AgSn5Sb4 (I4/mmm) was studied in PET-OMat-S (machine-learned potential), where its volume equals 28.8 Å³ per atom.
Pb4Sn4S2Te5Se (P2/m) was studied in PBEsol, where its volume equals 29.6 Å³ per atom.
Within HSE06+D3, Xe (xenon) (P63/mmc) is found to have a volume of 72.3 Å³ per atom.
Within PET-MAD-S 1.6 (machine-learned potential), CsCdBiBr6 (cesium cadmium bismuth bromide) (P-31c) is found to have a volume of 41.7 Å³ per atom.
Within HSE06, Cs2InBiI6 (R3) is found to have a volume of 50.2 Å³ per atom.
Within r2SCAN+rVV10, ScZrFeGe2 (C2/m) is found to have a volume of 16.7 Å³ per atom.
Mg2Co2Si3 (magnesium cobalt silicide) (C2/m) was studied in PBEsol, where its volume equals 13.7 Å³ per atom.
Within r²SCAN, cubic potassium hexabromoosmate (uniaxial strain ∥ [111]: -2%) is found to have a volume of 30.5 Å³ per atom. Experiment gives unstrained K2OsBr6 (Fm-3m) a volume of 30.35 Å³/atom (diffraction).
Within PET-OMat-S (machine-learned potential), the Ti-Fe-Al compound TiFe2Al (P4/mmm) (biaxial ε∥ = -2.25%, (100) plane) is found to have a volume of 12.1 Å³ per atom.
Within HSE06, the Hf-Cr-Al compound HfCr4Al3 (P4/mmm) (remark: doubtful: it relaxed to a cell whose proportions differ from the given one's by over 8%) is found to have a volume of 15.7 Å³ per atom.
Within r²SCAN, Cu2ZnSnSe2Te2 (C2) (+1.5% uniaxial strain along [001]) is found to have a volume of 25.9 Å³ per atom.
Within PBEsol, WMo3P6Sb2 (Cm) is found to have a volume of 16.0 Å³ per atom.